Computed values

AuIn<sub>2</sub>Sn<sub>2</sub>Sb [R-3m] by LDA -> volume per atom 24.4 A^3/atom
FeSi<sub>2</sub> [P4/mmm], under uniaxial strain of -1% in the [001] direction by HSE -> volume per atom 11.9 A^3/atom [lab value: unstrained FeSi2 (P4/mmm): volume = 12.47 Å³/atom (diffraction)]